Calculated properties

## cubic Cs2MgSnBr6 in #225
DFT-r2SCAN results
volume: 35.3 Å³/atom

## tetragonal CaPd2Ge2 in #129
DFT-r2SCAN results
volume: 18.8 Å³/atom

## orthorhombic GaPH2Cl2 in #44
DFT-HSE06 results
computed least direct gap: 4.31 eV

## HfSe2S in P21/m
HSE06+D3 results
volume: 21.1 Å³/atom

## AlOCl in Pmmn
r2SCAN+D4 results
volume: 14.8 Å³/atom
lab value: volume 16.71 Å³/atom (diffraction)

## cubic HfTc2Sb in #225
DFT-r2SCAN results
net moment: 0.00 μB/atom

## orthorhombic RhBi3 in #62
r2SCAN+D4 results
resistivity times mean free path, along the worst axis: 30.5 10⁻¹⁶ Ω m²
ratio of the highest to the middle plasma frequency: 1.4

## rhombohedral Ge2P2Se6 in #148
r2SCAN+rVV10 results
mean electron mass: 0.43 m_e

## cubic ZrIrBi in #216
DFT-PBEsol results
rise of pressure for each kelvin at fixed volume and 300 K by PBEsol: 3.15 MPa/K
absolute value of the change of pressure for each kelvin at fixed volume and 300 K by PBEsol: 3.15 MPa/K

## monoclinic CsPdTe2 in #12
DFT-HSE06 results
computed least direct gap: 1.18 eV

## ThSi2-type yttrium disilicide in #141
DFT-PBEsol results
ratio of the highest to the lowest resistivity by direction: 1.51
phonon-limited resistivity at 300 K along the best direction: 19.67 μΩ cm
resistivity at 300 K of a square wire 8 nm wide: 28.8 μΩ cm
Drude lifetime of the electrons at 300 K: 6.3 fs
plasma energy in PBEsol: 5.51 eV
phonon-limited resistivity at 77 K by Ziman's formula: 4.01 μΩ cm

## BaMnSn in P4/nmm
r2SCAN+rVV10 results
largest atomic moment: 4.28 μB
magnetisation: 0.00 T
size of the spin polarisation at Fermi level: 0.0 %
lead of parallel spins over the best other order: -150.1 meV per magnetic atom